Calculations on Sc$_{2}$SnN (space group P6$_{3}$/mmc, #194) with PET-MAD-S 1.6 (machine-learned potential) yield an average volume per atom of 16.7 Å^3/atom.

Calculations on BaMgSi (space group P6$_{3}$/mmc, #194) with MACE-MPA-0 (machine-learned potential) yield an average volume per atom of 29.8 Å^3/atom. In the lab, BaMgSi (P4/nmm) shows a volume of 27.88 Å³/atom (diffraction).

Calculations on Pb$_{2}$Zn$_{2}$SSe$_{3}$ (space group Cm, #8) with GGA-PBEsol yield an average volume per atom of 23.1 Å^3/atom.

Calculations on calcium ferrite-type CaAl$_{2}$O$_{4}$ ((001)-plane biaxial strain: +3%) with rigid-ion Morse (force field) yield an average volume per atom of 9.7 Å^3/atom. Experiment gives unstrained CaAl2O4 (P21/c) a volume of 12.73 Å³/atom (diffraction).

With MACE-MPA-0 (machine-learned potential), we obtain for La$_{2}$FeAlO$_{6}$ (space group C2/m, #12) ((001)-plane biaxial strain: +3%) an average volume per atom of 12.3 Å^3/atom.

With r²SCAN+D3(BJ), we obtain for CN$_{6}$O (space group Pnma, #62) an average volume per atom of 12.8 Å^3/atom. As measured, it has a volume of 13.58 Å³/atom (150 K, diffraction).

With rev-vdW-DF2, we obtain for Ti$_{3}$NbSe$_{3}$Te$_{5}$ (space group P3m1, #156) an average volume per atom of 25.2 Å^3/atom.

Calculations on HfTa$_{2}$Ge$_{2}$ (space group P4/mbm, #127) (+1% uniaxial strain parallel to [110]) with r²SCAN yield an average volume per atom of 17.2 Å^3/atom.

With PET-OMAD-S (machine-learned potential), we obtain for Ta$_{5}$Pd (space group P4/mmm, #123) an average volume per atom of 17.2 Å^3/atom.

Calculations on Lu$_{2}$ScAlO$_{6}$ (space group C2/m, #12) (-3% uniaxial strain parallel to [010]) with GGA-PBEsol yield an average volume per atom of 10.8 Å^3/atom.

Calculations on Nb$_{8}$Ni (space group Fmmm, #69) (external pressure of 4 GPa) with GFN1-xTB (tight binding) yield an average volume per atom of 17.9 Å^3/atom.

Calculations on Mg$_{2}$RuCu (space group P4/mmm, #123) with optB88-vdW yield an average volume per atom of 15.5 Å^3/atom.

Calculations on TaRh2 (space group C2/m) with PET-OMat-S (machine-learned potential) yield an average volume per atom of 15.3 Å^3/atom.

With rMS-RPBEl, we obtain for marcasite-type NiSe2 (space group Pnnm) an average volume per atom of 17.8 Å^3/atom. Experimentally, NiSe2 (Pa-3) has a volume of 17.67 Å³/atom (diffraction).

Calculations on C$_{5}$FeO$_{5}$ (space group C2/c, #15) (external pressure of 4 GPa) with rVV10 yield an average volume per atom of 12.7 Å^3/atom. As measured, C5FeO5 (C2/c) at ambient pressure has a volume of 16.01 Å³/atom (diffraction).

With GGA-PBEsol, we obtain for CrTiH$_{5}$ (space group Immm, #71) an average volume per atom of 8.7 Å^3/atom.

With HSE, we obtain for GaAl$_{3}$P$_{2}$As$_{2}$ (space group Amm2, #38) ((010)-plane biaxial strain: -2.4%) an average volume per atom of 21.0 Å^3/atom.

Calculations on Zr$_{2}$Sn$_{3}$Se$_{10}$ (space group C2/m, #12) (-1.6% uniaxial strain parallel to [010]) with DFT-LDA yield an average volume per atom of 24.5 Å^3/atom.

Calculations on MoReS$_{2}$Te$_{2}$ (space group Imm2, #44) with SevenNet-0 (machine-learned potential) yield an average volume per atom of 23.0 Å^3/atom.

With HSE, we obtain for Cu$_{2}$MnHfS$_{4}$ (space group I-42m, #121) ((010)-plane biaxial strain: -1%) an average volume per atom of 20.6 Å^3/atom.

With SevenNet-l3i5+D3(BJ) (machine-learned potential), we obtain for Sr$_{2}$Y$_{2}$O$_{5}$ (space group P4/mmm, #123) an average volume per atom of 17.0 Å^3/atom.

Calculations on Ca2OSe (space group P4/nmm) with DFT-LDA yield an average volume per atom of 19.5 Å^3/atom.

Calculations on AgSn$_{2}$Sb (space group R-3m, #166) ((0001)-plane biaxial strain: -0.5%) with MACE-MPA-0 (machine-learned potential) yield an average volume per atom of 26.8 Å^3/atom.

Calculations on Fe$_{2}$NiSn$_{3}$ (space group Cmmm, #65) with BEEF-vdW yield an average volume per atom of 18.1 Å^3/atom.